First-principles data

| Formula | Space group | measured | Functional | Computed minimum vertical gap between the valence and conduction bands [eV] | Computed band gap with SOC [eV] |
|---|---|---|---|---|---|
| tetragonal K₂O₇SrTa₂ | I4/mmm | optical gap 3.8 eV (roughly, at an unstated temperature, by diffuse reflectance, on a powder) | HSE06 | 4.10 | 3.61 |